First-principles data

According to r2SCAN meta-GGA, the orthorhombic SrCu2Al3(110) surface [No. 63] (remark: on the Sr side of (110), O next to Sr, H to Al and Sr) has a r²SCAN barrier height ΔE‡ for dissociating adsorbed H2O of 0.47 eV, an adsorption energy ΔE_ads of H2O dissociated into neighboring fragments, calculated with r2SCAN of -1.15 eV and a r2SCAN TS energy for H2O dissociation relative to the gas-phase molecule and clean surface of -0.422 eV.
According to r2SCAN meta-GGA, LiMg24Ni7O32 [P4/mmm] has a formation energy per atom of -2.56 eV per atom.
According to RPBE, the tetragonal BaPtSn3(001) surface [No. 107] has a ΔE_H (RPBE) of -0.10 eV.
According to py-sc-fermi, on r2SCAN+rVV10's energies with HSE06's band edges, K2LiInAs2 [Cmce] (remark: perhaps far too low) has a base-10 logarithm of the conduction-band electron concentration (cm⁻³) at room temperature of 0.60.
At the r2SCAN+rVV10 level, orthorhombic ScVSi [No. 71] shows a maximum magnetic moment on an individual atom of 1.24 Bohr magnetons, a magnetization of 0.08 T, a modulus of the electron spin polarization P(E_F) of 39 % and an energy gain of the FM state over the most stable alternative spin configuration of -39 meV per magnetic atom.
At the HSE06 hybrid DFT level, Cd3Te2S [Imm2] shows a calculated minimum vertical gap between the valence and conduction bands of 1.42 eV and a bandgap calculated with spin–orbit coupling (SOC) of 1.24 eV.
At the r2SCAN's bands and phonons, by Fröhlich's formula level, rhombohedral aluminum carbide [No. 166] shows a Fröhlich α (electron or hole, whichever is larger) with r2SCAN phonons of 1.2.
At the r2SCAN+rVV10 level, In2SnSe4 [C2/m] shows a magnetization M of 0.00 μB/atom.
According to r2SCAN meta-GGA, orthorhombic TmCoC2 [No. 38] has a mass per unit volume of 9.17 g/cm^3, an energy relative to competing phases of -63 meV/atom and a N(E_F) of 0.36 per eV per atom.
At the r2SCAN meta-GGA level, the orthorhombic SiCH4Br(120) surface [No. 61] shows an E_surf of 0.04 J m⁻².
According to HSE06 hybrid DFT, triclinic Ba7BiNb4V4O24 [No. 1] has a cell volume per atom of 13.2 Å³ per atom.
At the RPBE level, the monoclinic Sc4HfN4(001) surface [No. 12] (slab: large) shows a ΔE_H (RPBE) of -1.21 eV.
According to an estimate of Ce³⁺'s light (r2SCAN+U ΔSCF and a learned potential's force constants, scaled to measurement), orthorhombic Sr2LaGaO5 [No. 46] has an estimated photon energy of 5d → 4f emission from trivalent cerium of 2.53 eV.
At the r2SCAN meta-GGA level, Ta3N [R-3m] shows a cell volume per atom of 14.8 Å³ per atom.
At the r2SCAN meta-GGA level, the (110) facet of telluropalladinite (Pd9Te4) shows a work function φ of 4.75 eV.
According to r2SCAN+rVV10, La3Sn [Pm-3m] has a formation energy per atom of -0.58 eV per atom.
At the r2SCAN+rVV10 level, cubic Hg7Cd24SnSe32 [No. 215] shows a magnetization M of 0.00 μB/atom.
At the r2SCAN+rVV10 level, tetragonal InSn2As [No. 122] shows a bulk modulus B of 47 GPa.
At the r2SCAN meta-GGA level, langasite-type BNGS shows a r2SCAN electronic dielectric constant of 3.38.
According to DFT (PBEsol), monoclinic BaCu10P4 [No. 12] has a bulk modulus B of 118 GPa.
At the the Hubbard-I limit (on PBEsol, with multiplets scaled to measurement) level, orthorhombic Gd2ZrO5 [No. 63] shows a valency of the f-element ion within the Hubbard-I approximation of 3 and a valence-band-to-f charge-transfer energy in the Hubbard-I approximation of 8.2 eV.
According to HSE06 with spin-orbit coupling, tetragonal ordered CdSn0.5Si0.5As2 [No. 82] has a HSE06-calculated overall uniaxial share of spin polarisation at the valence band edge of 50 %, a HSE06 spin splitting at the conduction band minimum of 0.000 meV, a linear spin-splitting coefficient at the conduction band minimum (HSE06) of 0.02 eV Å, a Rashba-like share of the spin pattern at the bottom of the conduction band (HSE06 hybrid functional) of 0.00 %, a valley splitting energy at the top of the valence band with the HSE06 hybrid functional of 0.000 meV and a HSE06+SOC band gap indirectness (E_dir − E_g) of 0.00 eV.
At the r2SCAN+rVV10 level, tetragonal Na4OBr2 [No. 139] shows a formation energy per atom of -1.63 eV per atom.
According to r2SCAN+rVV10, orthorhombic Pb27CrSn8Te36 [No. 38] has a cell volume per atom of 33.5 Å³ per atom.
According to r2SCAN+rVV10, TiGeSb [P4/nmm] has a specific surface energy of the easiest face in its most favourable termination of 0.89 J m⁻² and a work function Φ for the most stable facet and termination of 4.51 eV.
According to r2SCAN meta-GGA, orthorhombic CuZn3InS5 [No. 20] (elements: metals) has a minimum site-exchange energy of two unlike atoms of 0.28 eV.
According to r2SCAN meta-GGA, orthorhombic Li6Ca3Sn5 [No. 71] has a magnetization M of 0.00 μB/atom.
According to r2SCAN meta-GGA, L21 ScPd2In has a mass per unit volume of 8.88 g/cm^3, an energy relative to competing phases of -49 meV/atom, an energy of cohesion of 4.54 eV per atom and a N(E_F) of 0.48 per eV per atom.
According to r2SCAN meta-GGA, monoclinic Cr5Te4Se4 [No. 12] has a bulk modulus B of 52 GPa.
At the r2SCAN meta-GGA level, orthorhombic lithium metathiogermanate [No. 36] shows a calculated bandgap of 2.82 eV.
At the r2SCAN meta-GGA level, the monoclinic SmNi2Sn2(011) surface [No. 11] (spin polarisation off) (remark: perhaps lowered by a distortion) shows an E_surf of 1.26 J m⁻².
According to BEEF-vdW, monoclinic MgVSi2O6 [No. 15] has a cell volume per atom of 11.4 Å³ per atom.